Computed values

| compound | symmetry | case | method | remark | result | experiment |
|---|---|---|---|---|---|---|
| TiPt2Se4Te2 | P-3m1 | - | r2SCAN meta-GGA | - | net magnetic moment μ 0.03 μB/atom | - |
| Zr₂GaC | #12 | - | HSE03 | - | calculated energy band gap 0.00 eV | - |
| GeSbSe₃ | #148 | uniaxial strain ∥ [1-100]: -0.5% | r2SCAN+D3(BJ) | - | cell volume per atom 26.8 Å³ per atom | - |
| Ag₂HgGeS₂Te₂ | #42 | in the Ag₂HgSnS₂Te₂ lattice | PET-OMAD-S (machine-learned potential) | without LO-TO splitting | highest optical phonon frequency at Γ 306 cm-1 | - |
| InGeTe2 | R-3m | +3% biaxial strain in the (0001) plane, other dimensions held | HSE06 hybrid DFT | - | lowest ω_opt(Γ) (< 0 if imaginary) -47.00 cm-1 | - |
| Sn₇Ge₃Pb₂ | #156 | - | PET-MAD-S 1.6 (machine-learned potential) | - | cell volume per atom 33.2 Å³ per atom | - |
| Ba₂Ca₂InGa₃Al₄ | #107 | - | r2SCAN meta-GGA | - | ΔE_f -0.43 eV per atom | - |
| Sr₂B₂S₅ | #1 | - | r2SCAN meta-GGA | - | calculated energy band gap 3.05 eV | - |
| Pt₂SnPb | #187 | - | RPA@r2SCAN | - | E_mix (ref. PtSn and PtPb, both P63/mmc) 10.56 meV per atom | - |
| CaS₂ | #140 | in the SrS₂ lattice | DD-r2SCANH | - | calculated lowest direct band-gap energy E_dir 3.613 eV | - |
| Ca2InSbO6 | C2/m | - | r2SCAN+D3(BJ)-ATM | - | calculated energy band gap 2.93 eV | Ca2InSbO6 (P21/c): band gap = 4.5 eV (powder, diffuse reflectance) |
| Y₃Ga₂InN₆ | #12 | - | DFT (PBEsol) | doubtful: the gap is so narrow that the bands may be inverted | hole effective mass (harmonic mean over directions) 0.577 m0 | - |
| YZrSnC | P63mc | - | rVV10 | - | cell volume per atom 20.4 Å³ per atom | - |
| HfMo₅ | #123 | - | DFT (PBEsol) | without LO-TO splitting | highest optical phonon frequency at Γ 269 cm-1 | - |
| MgGeSe₂ | #186 | - | rVV10 | - | average electron effective mass 0.35 m0 | - |
| SrMgAgSn₂ | #119 | - | AM05 | - | C33 96.77 GPa; C44 29.61 GPa; Poisson's ratio (Voigt–Reuss–Hill average) 0.276; v_L (polycrystal) 3.857 km s⁻¹; v_t (polycrystal) 2.144 km s⁻¹; θ_D^el 240.1 K | - |
| cubic BaZrO₃ | #221 | - | r2SCAN meta-GGA | - | static relative permittivity 53.8 | static permittivity = 40 (cubic perovskite, ceramic, 10 K, dielectric spectroscopy) |
| La₂AgIn₃ | #156 | under an applied pressure of 1.5 GPa | PET-MAD-S 1.6 (machine-learned potential) | without LO-TO splitting | highest optical phonon frequency at Γ 166 cm-1 | - |
| PdSiSO2 | Pmma | at 4 GPa | rVV10 | without LO-TO splitting | highest optical phonon frequency at Γ 969 cm-1 | - |
| Sc6As2PS3 | C2/m | - | HSE06 hybrid DFT | - | calculated energy band gap 0.00 eV | - |
| Cs3Ag2Br | P4/mmm | - | DFT-LDA | - | arithmetic mean of the Voigt and Reuss shear moduli 8.59 GPa; polycrystalline Young's modulus (Hill) 21.81 GPa; C11 22.86 GPa; C12 11.85 GPa; C13 12.26 GPa; C33 23.35 GPa | - |
| LaCuZnAl₂ | #119 | - | SOGGA | - | average DOS within approximately ±0.2 eV of the Fermi level 0.437 states/eV per atom | - |
| TlSb₂O₄Br | #123 | - | MACE-MPA-0 (machine-learned potential) | - | cell volume per atom 16.7 Å³ per atom | - |
| Nb₃IrRu₂ | #123 | - | PET-OMat-S (machine-learned potential) | - | C44 62.13 GPa; Poisson's ratio (Voigt–Reuss–Hill average) 0.375; v_L (polycrystal) 5.195 km s⁻¹; v_t (polycrystal) 2.323 km s⁻¹; θ_D^el 308.4 K | - |